{"compound": "TiAuF6", "space_group": "Fm-3m, #225", "system": "same cell size and shape as HfAuF6", "method": "SOGGA", "theoretical band gap Eg [eV]": 0.00}
{"compound": "alpha-molybdenum ditelluride", "system": "under biaxial strain of -0.75% in the (11-20) plane", "method": "r2SCAN+rVV10", "theoretical band gap Eg [eV]": 0.83, "measured": "unstrained MoTe2 (2H hexagonal, P63/mmc): band gap 0.83 eV"}